When MnGa2Se4 (manganese selenogallate) in No. 121 is calculated with MGGAC, the net magnetic moment μ is 0.00 μ_B/atom.
We ran r2SCAN+rVV10 on CrSiTe3 (chromium silicon tritelluride) in No. 148 (uniaxial strain ε = +2.4% along [1-100]) and found that its net magnetic moment μ is 0.60 μ_B/atom. When unstrained CrSiTe3 (R-3) is measured, the saturation moment per atom is 0.572 μB (single crystal, 2 K, SQUID magnetometry).
When MoK2F5 in No. 123 is calculated with WC (remark: not the ground state), the net magnetic moment μ is 0.38 μ_B/atom.
When MnCo2Sn in Fm-3m (-3% biaxial strain in the (001) plane) is calculated with HSE06, the net magnetic moment μ is 1.84 μ_B/atom. Measurements on unstrained MnCo2Sn (Fm-3m) find a saturation moment per atom of 1.27 μB (saturation magnetisation).
When TiN in Pm-3m is calculated with PBEsol (remark: doubtful: two programs disagree under PBEsol), the net magnetic moment μ is 0.07 μ_B/atom.
We ran HISS on FeNiS2 in No. 115 and found that its net magnetic moment μ is 0.25 μ_B/atom.
We ran r2SCAN on Mn2LuSi2 in No. 139 and found that its net magnetic moment μ is 0.89 μ_B/atom.
When Ni2FeMn3 in No. 123 (-1.5% equibiaxial strain in (110)) is calculated with PBEsol, the net magnetic moment μ is 1.93 μ_B/atom.
When V2Hf4CN in No. 164 is calculated with PBEsol, the net magnetic moment μ is 0.23 μ_B/atom.
When MnScAsO in No. 129 (+1% equibiaxial strain in (001)) is calculated with HSE06, the net magnetic moment μ is 1.18 μ_B/atom.
When Sc5FePo6 in P-31m is calculated with WC (remark: not the ground state), the net magnetic moment μ is 0.25 μ_B/atom.
When Pt2NiGa in P4/mmm is calculated with LDA, the net magnetic moment μ is 0.00 μ_B/atom.
We ran PBEsol+SOC on InZnSm2 in No. 123 and found that its net magnetic moment μ is 2.99 μ_B/atom.
When MoCs2F5 in No. 123 is calculated with LDA (remark: not the ground state), the net magnetic moment μ is 0.38 μ_B/atom.
We ran PBEsol on SnZnCo2 in No. 225 (+2.4% equibiaxial strain in (110)) and found that its net magnetic moment μ is 0.10 μ_B/atom.
When MnScAgCl6 in No. 149 is calculated with LDA, the net magnetic moment μ is 0.56 μ_B/atom.
When CdMnCl2 in No. 12 is calculated with WC, the net magnetic moment μ is 0.00 μ_B/atom.
We ran PBEsol on InGa3TiSb5 in R3m (on the lattice of InGa3AlSb5) and found that its net magnetic moment μ is 0.10 μ_B/atom.
When SnNi5 in No. 65 is calculated with rev-vdW-DF2, the net magnetic moment μ is 0.02 μ_B/atom.
When CoCrLa2O6 in No. 148 is calculated with HSE03, the net magnetic moment μ is 0.70 μ_B/atom.
We ran TM on Rh2MnSb in No. 225 (constrained to the MnCo2Sb lattice) and found that its net magnetic moment μ is 1.15 μ_B/atom.
When GaMnInF6 in No. 149 (+3% equibiaxial strain in (0001)) is calculated with PBEsol+U, the net magnetic moment μ is 0.56 μ_B/atom.
We ran revTPSS on SnCoMn2 in No. 216 (uniaxial strain ε = +1.2% along [111]) and found that its net magnetic moment μ is 2.08 μ_B/atom. In the lab, unstrained SnCoMn2 (F-43m) shows a saturation moment per atom of 0.745 μB (polycrystal, 5 K, SQUID).
When B20-type manganese monogermanide is calculated with MS1, the net magnetic moment μ is 1.19 μ_B/atom. When it is measured, the saturation moment per atom is 1 μB (cubic B20 (FeSi type), ceramic, high-field magnetisation).